Computed values

- ferruccite (BF4Na), +1% biaxial strain parallel to (001): PBE volume 12.8 Å3/atom [lab value: unstrained BF4Na (Cmcm): volume = 12.11 Å³/atom (diffraction)]
- Cl7Ga4 [R-3m, No. 166], at 2 GPa: PBEsol volume 23.3 Å3/atom
- HfO2 [P42/nmc]: PBEsol volume 10.8 Å3/atom [lab value: HfO2 (P21/c): volume = 11.53 Å³/atom (diffraction)]
- La2MgO4 [I4/mmm, No. 139]: MACE-MPA-0 (machine-learned potential) volume 13.8 Å3/atom
- Cl5InLi2 [I4/m, No. 87]: SevenNet-l3i5 (machine-learned potential) volume 23.7 Å3/atom
- CdK4P2 [R-3m, No. 166]: r2SCAN volume 36.1 Å3/atom
- BaSrTi2O6 [Fm-3m]: PBEsol volume 12.2 Å3/atom
- InAl3O6 [R3], +1.6% biaxial strain in the (0001) plane: PBEsol volume 9.7 Å3/atom
- Al10NbW [P312, No. 149], -1.5% biaxial strain parallel to (0001): PBE volume 15.6 Å3/atom
- antiperovskite Ca3OPb: revTPSS volume 22.9 Å3/atom [lab value: volume = 22.77 Å³/atom (diffraction)]
- Ge2Sn [P3m1, No. 156]: GFN1-xTB (tight binding) volume 26.9 Å3/atom
- Al3O6Sc [R3, No. 146], +1.2% uniaxial strain parallel to [0001]: r2SCAN volume 9.3 Å3/atom
- alpha-CsCl [Pm-3m], +1.5% biaxial strain in the (111) plane: r2SCAN volume 36.1 Å3/atom [lab value: unstrained CsCl (Pm-3m): volume = 35.04 Å³/atom (diffraction)]
- ordered SrZr0.5Ti0.5O3 [I4/m, No. 87]: AM05 volume 12.8 Å3/atom
- HfNiSi [F-43m, No. 216]: MACE-MPA-0 (machine-learned potential) volume 16.0 Å3/atom
- PbS [Cmcm, No. 63]: rev-vdW-DF2 volume 26.0 Å3/atom [lab value: PbS (Fm-3m): volume = 25.91 Å³/atom (150 K, diffraction)]
- CdCuGa [Pmmm, No. 47]: PET-OMAD-S (machine-learned potential) volume 17.6 Å3/atom
- rhombohedral BaO3Ti, -4.5% uniaxial strain parallel to [0001]: PET-OMat-S (machine-learned potential) volume 13.1 Å3/atom [lab value: unstrained BaO3Ti (R3m): volume = 12.84 Å³/atom (diffraction)]
- NiPdSi [F-43m, No. 216]: PET-OMat-S (machine-learned potential) volume 14.6 Å3/atom
- 4H-Cu: EAM (force field) volume 11.9 Å3/atom [lab value: Cu (Fm-3m): volume = 11.60 Å³/atom (diffraction)]
- pyrochlore Bi2O7Sn2, +2% uniaxial strain parallel to [001]: PBE volume 14.2 Å3/atom
- Hf3Si5Ti2Zr2 [C2, No. 5]: r2SCAN volume 17.6 Å3/atom
- Fe2Pd [P-3m1, No. 164]: PET-OMat-S (machine-learned potential) volume 13.3 Å3/atom
- Bi7Br3 [C2/m, No. 12], at 3 GPa: PBEsol volume 29.4 Å3/atom
- Br2Cu [C2/m, No. 12], -0.8% biaxial strain parallel to (001): PBE+D3(BJ) volume 24.2 Å3/atom [lab value: unstrained Br2Cu (C2/m): volume = 25.58 Å³/atom (293 K, diffraction)]
- Rb3V2O2F7 [C2/c]: PBE+U volume 17.6 Å3/atom
- ordered Si0.5Sn0.5 [P6_3mc, No. 186]: r2SCAN volume 27.2 Å3/atom
- Sr2MgReO6 [Fm-3m]: r2SCAN volume 12.3 Å3/atom [lab value: Sr2MgReO6 (I4/mmm): volume = 12.30 Å³/atom (diffraction)]
- cubic perovskite CaSnO3 [Pm-3m]: r2SCAN volume 13.0 Å3/atom [lab value: volume = 10.97 Å³/atom (diffraction)]
- N5TaTi3Zr [I4mm, No. 107]: PBE volume 10.4 Å3/atom
- KO4W2 [Fd-3m, No. 227], at 3 GPa: PET-OMAD-S (machine-learned potential) volume 13.4 Å3/atom
- Co3Ir2Si10 [R-3m, No. 166]: r2SCAN volume 13.6 Å3/atom